{"compound": "BaMoWO6", "space_group": "#163", "method": "HSE06", "magnetic moment per atom [μB per atom]": 0.22}
{"compound": "Sr2SnRuO6", "space_group": "#12", "method": "PBEsol", "magnetic moment per atom [μB per atom]": 0.20}
{"compound": "AgMnInTe3", "space_group": "Cm", "system": "spins 120° spiral", "method": "HSE06", "magnetic moment per atom [μB per atom]": 0.00}
{"compound": "Mn5Ir", "space_group": "#123", "method": "PBEsol+SOC", "remark": "doubtful", "magnetic moment per atom [μB per atom]": 0.24}
{"compound": "cubic perovskite strontium ferrate(IV)", "method": "optB88-vdW", "magnetic moment per atom [μB per atom]": 0.69, "observed": "saturation moment per atom = 0.7 μB (in a saturating field, 4 K, pulsed-field magnetization along [111])"}
{"compound": "cerium fluorosulfide", "space_group": "#194", "method": "MS1", "magnetic moment per atom [μB per atom]": 0.33}
{"compound": "RuTi2O6", "space_group": "P312", "method": "BLYP", "magnetic moment per atom [μB per atom]": 0.21}
{"compound": "ScPtCo2", "space_group": "P4/mmm", "method": "HSE06", "magnetic moment per atom [μB per atom]": 0.72}
{"compound": "cobalt", "space_group": "#225", "system": "-3% uniaxial strain along [001]", "method": "LDA", "magnetic moment per atom [μB per atom]": 1.48, "observed": "unstrained Co (close-packed cubic, Fm-3m): saturation moment per atom = 1.7 μB"}
{"compound": "chromium(III) oxychloride", "system": "free-standing 2D crystal, +1% uniaxial strain in its plane, at right angles to a shortest lattice vector, other dimensions held", "method": "HSE06", "magnetic moment per atom [μB per atom]": 1.00}
{"compound": "VSb3Se8", "space_group": "R-3m", "method": "vdW-DF", "magnetic moment per atom [μB per atom]": 0.13}
{"compound": "Mn2IrCo2PtAl2", "space_group": "#115", "method": "WC", "magnetic moment per atom [μB per atom]": 1.13}
{"compound": "CsGdO2", "space_group": "#194", "system": "+3% biaxial strain in the (0001) plane", "method": "HSE06", "magnetic moment per atom [μB per atom]": 1.75}
{"compound": "Fe10InSn", "space_group": "#12", "method": "WC", "magnetic moment per atom [μB per atom]": 1.93}
{"compound": "BaIrPtO6", "space_group": "P312", "system": "+0.5% biaxial strain in the (0001) plane", "method": "HSE06", "magnetic moment per atom [μB per atom]": 0.33}
{"compound": "PuIn3", "space_group": "#221", "method": "LDA", "magnetic moment per atom [μB per atom]": 0.00}